Calculated properties

Compound & Symmetry & System & experimental value & Method & Result \\
\hline
SrCa$_2$Hf$_3$N$_6$ & No. 12 & - & - & r2SCAN & density 8.09 g/cm³; energy above competing phases 21 meV/atom; cohesive energy 6.21 eV/atom \\
Ba3Sc4O9 & R-3 & - & - & PBE & density 5.20 g/cm³; energy above competing phases -9 meV/atom; cohesive energy 6.36 eV/atom \\
La2Yb3Br12 & P-3 & - & - & PBE & volume 30 Å³ per atom \\
LaO(O2) & Cmcm & - & - & r2SCAN & formation energy -2.3 eV per atom \\
SbCl$_3$ & No. 62 & - & density 3.14 g/cm³ (orthorhombic, 298 K), cohesive energy 2.61 eV per atom (heats of formation) & r2SCAN+rVV10 & density 3.35 g/cm³; cohesive energy 2.78 eV/atom \\
LiMo$_3$Se$_3$Br & No. 2 & no spin & - & r2SCAN & formation energy -0.8 eV per atom \\
TiNb$_2$B$_4$ & No. 71 & - & - & PBE & density 6.41 g/cm³; energy above competing phases 16 meV/atom; cohesive energy 7.22 eV/atom; states at Fermi level 0.20 per eV per atom \\
NaCuZrSe3 & Pnma & - & optical gap 1.0 eV (at an unstated temperature, by diffuse reflectance, on a powder) & r2SCAN & calculated band gap 0.5 eV \\
La2ThO4Cl2 & I4/mmm & - & - & r2SCAN & formation energy -3.7 eV per atom \\
Ba5O3I4 & Imm2 & - & - & r2SCAN+rVV10 & volume 34 Å³ per atom \\
Cs2UCl6 & P-3m1 & - & - & r2SCAN+rVV10 & shear modulus 9 GPa; Young's modulus 24 GPa \\
KBe2F5 & P-3 & - & - & r2SCAN & net magnetic moment 0.0 μB per atom \\
Ta$_2$Ru$_5$B$_4$ & No. 55 & - & - & r2SCAN & formation energy -0.4 eV per atom \\
KAgAc2Se4 & R-3m & - & - & r2SCAN & volume 32 Å³ per atom \\
LaHg$_3$ & No. 194 & - & - & PBE & net magnetic moment 0.0 μB per atom \\
NaMnB$_2$O$_5$ & No. 15 & - & - & r2SCAN & largest atomic moment 3.24 μB; magnetisation 0.00 T; lead of parallel spins over the best other order -4 meV per magnetic atom \\
cubic AlN & No. 216 & - & - & r2SCAN & net magnetic moment 0.0 μB per atom \\
MgZnTeSe & No. 160 & - & - & r2SCAN+rVV10 & formation energy -1.0 eV per atom \\
AlV(BO$_3$)$_2$ & No. 148 & - & - & PBE & largest atomic moment 1.57 μB; magnetisation 0.27 T; lead of parallel spins over the best other order 1 meV per magnetic atom \\
SeOF$_2$ & No. 40 & - & - & diffusion Monte Carlo on cohesion (with LDA's fixed nodes) & cohesive energy by diffusion Monte Carlo 3.13 eV per atom \\
FeScF$_8$ & No. 225 & - & - & r2SCAN+U & volume 12 Å³ per atom \\
KBa$_2$IO$_6$ & No. 225 & - & - & r2SCAN & volume 16 Å³ per atom \\
tetragonal AgGaS$_2$ & - & - & band gap 2.73 eV (direct) & HSE06 & calculated least direct gap 2.13 eV \\
Ba$_2$Pt$_9$Ag$_2$Hg$_6$ & No. 166 & no spin & - & r2SCAN & density 15.08 g/cm³; cohesive energy 3.71 eV/atom; states at Fermi level 0.31 per eV per atom \\